Calculated properties

Within HSE06 hybrid DFT, PtZrSe3Te (space group Pm, No. 6) ([001] axis strained uniaxially by +1.5%) (remark: doubtful) is found to have a calculated band gap of 0.29 eV.

Within PET-OMat-S (machine-learned potential), PtAgSn6 (space group R-3, No. 148) (remark: without LO-TO splitting) is found to have a top zone-centre optical mode of 156 cm-1.

Mn2CoGe (space group F-43m, No. 216) was studied in PBEsol+SOC (remark: doubtful: the result may owe much to the strain of another method's geometry), where its net magnetization equals 0.73 μB per atom. Measurements on it find a saturation moment per atom of 0.7475 μB (polycrystal, 5 K, SQUID).

Within DFT (PBEsol), Ni5Mn2Sb (space group I4/mmm, No. 139) is found to have an average volume per atom of 11.8 A^3/atom.

Within vdW-DF2, MgVO3 (space group Cmcm, No. 63) (+2.4% biaxial strain in (100), no Poisson relaxation) is found to have a highest spin magnetic moment among all atomic sites of 0.976 μB.

Within HSE06 hybrid DFT, Ti2RuNi2Si5 (space group I4mm, No. 107) (I4mm ordered phase, 69% dissimilar pairs) is found to have a density of states within about 0.4 eV of the Fermi energy of 0.332 states/eV per atom.

MoGeO4 (space group P-421m, No. 113) was studied in r2SCAN meta-GGA, where its D_calc equals 6.181 g cm⁻³ and its ⟨d_NN⟩ equals 1.920 Å.

Within r2SCAN+SOC, VNb2S3Se3 (space group P3m1, No. 156) (in the unit cell of TaNb2S3Se3) is found to have a net magnetization of 0.12 μB per atom.

Within DFT-LDA, Sr2CoPO6 (space group Fm-3m, No. 225) is found to have an average volume per atom of 10.1 A^3/atom.

Within DFT (PBEsol), Ba2ZnO3 (space group Immm) (-1% uniaxial strain along [100]) is found to have a harmonic average of the effective mass of holes over crystal directions of 1.479 m₀, an energy difference ΔE with respect to the unstrained lattice of 0.533 meV/atom and a uniaxial tensile stress (negative in compression) of -0.942 GPa.

Within DFT (PBEsol), VScO3 (space group P63/mmc, No. 194) is found to have a ΔH_f of -2.71 eV/atom.

Within r2SCAN meta-GGA, Pb3LaSe4 (space group Cmmm) is found to have a ΔH_f of -1.04 eV/atom.